Compound, Space group, System, expt., Method, Result
RbInO₂, R3m, -, -, optB86b-vdW, m_e* 0.29 m_0
SbSF, Pnma, -, -, HSE06+D3(BJ), calculated energy gap 2.15 eV
wurtzite AlP, P63mc, -, AlP (F-43m): bulk modulus 95 GPa, PET-OMAD-S (machine-learned potential), B_0 82 GPa
Y4Ga2Al, R-3m, -, -, SevenNet-0 (machine-learned potential), elastic tensor component C44 14.25 GPa; ν_H 0.380; aggregate compressional wave velocity V_P 3.956 km/s; isotropic aggregate V_S 1.742 km/s; Θ_D (elastic) 196.7 K
plattnerite (plumbic oxide), -, "(110) biaxial strain, ε = +1%", unstrained PbO2 (P42/mnm): volume 13.88 Å³/atom (diffraction), PET-MAD-S 1.6+D3(BJ) (machine-learned potential), cell volume per atom 14.3 Å3/atom
Pt2NiRu5, I4/mmm, -, -, r2SCAN+rVV10, density of states within about 0.2 eV of the Fermi energy 1.175 states/eV per atom
ZnPbTe2, P-4m2, -, -, r²SCAN, density 5.912 g/cc; average distance from each atom to its closest neighbor 2.797 angstrom; average bond length from Zn to its 4 closest atoms 2.684 angstrom; average bond length from Pb to its 4 closest atoms 3.138 angstrom
ScCuIn, P6₃/mmc, -, -, MACE-MPA-0 (machine-learned potential), elastic tensor component C44 37.34 GPa; ν_H 0.264; aggregate compressional wave velocity V_P 4.476 km/s; isotropic aggregate V_S 2.534 km/s; Θ_D (elastic) 314.6 K